rocksalt SnSe / LDA / V/N 25.5 Å³ per atom; vs observed: volume 27.27 Å³/atom (diffraction)
Cd3MgSe4 in R3m / BEEF-vdW / V/N 29.7 Å³ per atom
Si1 W2 in P-31m, -1% (0001) biaxial strain / PBEsol / V/N 17.4 Å³ per atom
Mg1 O3 Ti1 in R-3, ordering with R-3 symmetry, 62% of pairs unlike / MACE-MPA-0 (machine-learned potential) / V/N 10.9 Å³ per atom